Simulation summary

TaScC2 in R3m was studied in SevenNet-0 (machine-learned potential) (remark: doubtful: the cell is unstable against strain in DFT), where its polycrystalline shear modulus in the Voigt-Reuss-Hill approximation equals 84.96 GPa, its modulus of elasticity (Hill average) equals 223.8 GPa, its single-crystal elastic constant C11 equals 319.7 GPa, its single-crystal elastic constant C12 equals 129.8 GPa, its single-crystal elastic constant C13 equals 147.5 GPa and its single-crystal elastic constant C33 equals 348.6 GPa. Within PBEsol, NaLuS2 in R-3m (+1.5% biaxial strain in the (0001) plane) is found to have a calculated Eg (direct) of 3.161 eV. Within PBEsol, Rb3CsN6I2 in P4 is found to have a volume per atom of 26.6 Å3/atom. Within OFR2, Ti5Cd in P-6m2 (at p = 10 GPa) is found to have a calculated band gap of 0.00 eV. Within LDA, MoTa2Ti2 in P-1 is found to have a density of states within about 0.4 eV of the Fermi energy of 1.282 states/eV per atom. Within HSE06, Ag7Pt in Fm-3m is found to have a density of states within about 0.2 eV of the Fermi energy of 0.190 states/eV per atom. Within MACE-MPA-0 (machine-learned potential), Nb3V in P4/mmm is found to have a lowest optical phonon frequency at Γ (imaginary shown as negative) of 137.7 cm^-1. Within SevenNet-l3i5+D3(BJ) (machine-learned potential), Pb2ZnMgBr8 in C2/m is found to have a bulk modulus of 17 GPa. Ca4AsSe2Cl in I4/mmm was studied in PBEsol, where its single-crystal elastic constant C44 equals 24.12 GPa, its highest Γ-point phonon frequency of the simulation cell equals 217.7 cm^-1, its isotropic Poisson ratio (VRH) equals 0.225, its longitudinal wave velocity of the polycrystalline aggregate equals 4.969 km s⁻¹, its transverse sound velocity vt of the polycrystalline aggregate equals 2.959 km s⁻¹ and its elastic-constant Debye temperature TD equals 332.8 K. Within r2SCAN+D4, calcium peroxide in C2/c (uniaxially strained by +3% along [010]) (remark: without LO-TO splitting) is found to have a maximum zone-center phonon frequency (no LO-TO splitting) of 894 cm^-1. SnHf2SSe5 in P3m1 (uniaxially strained by +0.8% along [11-20]) was studied in HSE06+D3(BJ), where its volume per atom equals 23.8 Å3/atom. Within HSE06, RuGe2 in I4/mcm is found to have a volume per atom of 15.3 Å3/atom. Within LDA+SOC, ReSrF6 in R-3 is found to have a magnetization M of 0.35 μB per atom. Within r2SCAN, NiLaSi2 in R-3m is found to have a formation energy from the elements of -0.80 eV/atom. Li4HF3 in Pm-3m (+1.5% shear strain between [110] and [001]) was studied in PET-MAD-S 1.6 (machine-learned potential), where its energy relative to the unstrained structure equals 0.320 meV per atom and its τ equals 0.882 GPa. AgCuCdGeSe2S2 in C2 was studied in vdW-DF2, where its calculated band gap equals 0.00 eV. Within PET-OMAD-S+D3(BJ) (machine-learned potential), Zn3Hg2MgTe6 in P3m1 (uniaxially strained by -3.6% along [0001]) (remark: without LO-TO splitting) is found to have a maximum zone-center phonon frequency (no LO-TO splitting) of 292 cm^-1. Within HSE06+D3(BJ), ZrVI6 in P-31m (at 4 GPa) (remark: not the ground state) is found to have a calculated band gap of 1.10 eV. Ba2CaSe3 in P-3m1 (on the lattice of Ba2CaTe3) was studied in SCAN+rVV10, where its calculated band gap equals 2.50 eV. Ag2ZnAuLa2 in Cm was studied in r2SCAN, where its average distance from Ag to its 3 nearest neighbors equals 2.753 Å and its average distance from Zn to its 3 nearest neighbors equals 2.652 Å. Within PET-OMAD-S (machine-learned potential), Mg2Sr2SiGe in P4mm is found to have a bulk modulus of 41 GPa. Within PBEsol, Na3TeF in Pm-3m is found to have a lowest optical phonon frequency at Γ (imaginary shown as negative) of 108.6 cm^-1, an average high-frequency dielectric constant of 4.190, a mean long-wavelength refractive index of 2.047 and an optical anisotropy Δn (ne − no) of 0.000. strontium molybdate in C2/c was studied in r2SCAN+D3(BJ)-ATM (remark: without LO-TO splitting), where its maximum zone-center phonon frequency (no LO-TO splitting) equals 887 cm^-1. Measurements on SrMoO4 (I41/a) find a highest zone-centre phonon of 887 cm⁻¹ (powder, Raman). Within r2SCAN, BaGaAlSe4 in P4/nbm (+0.75% biaxial strain in the (001) plane) is found to have a calculated Eg (direct) of 2.692 eV.